Computed values

According to DFT-r2SCAN, orthorhombic MgTiCdGa (Pmmm) has a first-shell Ti bond distance (max.) of 2.987 Å.

According to DFT-r2SCAN, monoclinic Mg2CdZnS4 (Cm) (at 3 GPa) has a hole effective mass (harmonic mean over directions) of 0.549 m_e.

When Cu2ZnGeS4 (I-42m) is measured, the Debye temperature is 340 K (polycrystal, from elastic constants, from ultrasonic pulse-echo speeds of sound). According to DFT-HSE06, kesterite copper zinc germanium sulfide has an elastic Debye temperature θ_D of 357.6 K.

Measurements on unstrained RuSi (FeSi type (B20), P213) find a = 4.73 Å. Measurements on unstrained RuSi (FeSi type, P213) find a density of 8.25 g/cm³. At the DFT-HSE06 level, FeSi-type ruthenium monosilicide (P213) (-0.75% biaxial strain in the (111) plane) shows an a of 4.666 Å, a mass per unit volume of 8.444 g/cc, a mean NN distance of 2.357 Å, a shortest bond length from Si to its first coordination sphere of 2.353 Å and a first-shell Si bond distance (max.) of 2.920 Å.

According to DFT-r2SCAN, tetragonal Zr5IrGa2 (I4/mmm) has a C33 of 147.4 GPa, a C44 of 60.05 GPa, a ν_VRH of 0.335, a polycrystalline longitudinal sound velocity of 4.679 km/s, a transverse wave speed c_T in a polycrystalline solid of 2.333 km/s and an elastic Debye temperature θ_D of 291.1 K.

According to DFT-PBEsol, trigonal ULa2O6 (P-3m1) has a C13 of 97.42 GPa, a C33 of 184.6 GPa, a C44 of 73.82 GPa, a ν_VRH of 0.335, a polycrystalline longitudinal sound velocity of 5.208 km/s and a transverse wave speed c_T in a polycrystalline solid of 2.596 km/s.

At the DFT-HSE06 level, tetragonal In8P7Sb (P-4m2) shows a m_e* of 0.07 m_e.

At the DFT-HSE06 level, monoclinic LiSb3O8 (C2/m) (remark: doubtful: it includes the strain energy of another functional's geometry) shows a formation energy from the elements of -1.28 eV/atom.